Formula, Symmetry, System, Theory, Volume [Å³/atom], measured
Al3P2As, I-4m2, under biaxial strain of -0.5% in the (110) plane, DFT (PBEsol), 21.1, -
Zr2N2Se, P6_3/mmc, -, HISS, 15.1, -
ZrPtCu2, P4/mmm, -, r2SCAN meta-GGA, 15.3, -
magnesium boronitride, P6_3/mmc, under biaxial strain of +1% in the (11-20) plane, PET-OMat-S (machine-learned potential), 12.8, unstrained Mg3BN3 (P63/mmc): volume = 12.46 Å³/atom (diffraction)
Mg2Y2Cu2As3P, Cm, -, HSE06 hybrid DFT, 20.3, -
Ruddlesden-Popper Ba2ZrO4, I4/mmm, -4.5% biaxial strain in the (001) plane, HSE06 hybrid DFT, 15.9, unstrained Ba2ZrO4 (I4/mmm): volume = 17.16 Å³/atom (diffraction)
Zr5Sn, Cmmm, -, SOGGA11, 23.2, -
Al3PSb2, Pmm2, -, PET-OMat-S (machine-learned potential), 26.7, -
Ca4BiS2I, I4/mmm, -, DFT-LDA, 26.9, -
CaIn2TiO6, R3, -, DFT (PBEsol), 12.4, -
In3GaP2Sb2, C2, +3% biaxial strain in the (100) plane, MACE-MPA-0 (machine-learned potential), 29.8, -
CdHgS2, I-42d, +1.5% biaxial strain in the (100) plane, SevenNet-0+D3(BJ) (machine-learned potential), 25.8, -
Co2N, Pnnm, -, PET-OMAD-S (machine-learned potential), 8.8, volume = 9.52 Å³/atom (diffraction)
stannite Cu2HgSnSe4, I-42m, -, HSE12, 24.8, volume = 24.25 Å³/atom (diffraction)
Cu2ZnI4, P-42m, -, DFT-LDA, 28.5, -
CsRbLi4As2, Pmm2, -, rSCAN, 26.3, -
Al2NP, Cm, -2% strain applied along the [100] axis, DFT (PBEsol), 14.5, -
Nb2MoPt, Immm, -, DFT (PBEsol), 16.4, -
delafossite PdCoO2, -, under biaxial strain of +0.8% in the (10-10) plane, r2SCAN meta-GGA, 10.3, -
magnesium gallium selenide, P-42m, -, AM05, 25.3, -
RbTlIn2Cl4, P2/m, -, OFR2, 32.0, -
ZrInSn2, P4/mmm, -, r2SCAN-L, 23.7, -
Hg3Cd3S5Se, P3m1, -, PET-OMAD-S (machine-learned potential), 25.6, -
In4Sn4BiSb3, P-43m, -, DFT-LDA, 30.8, -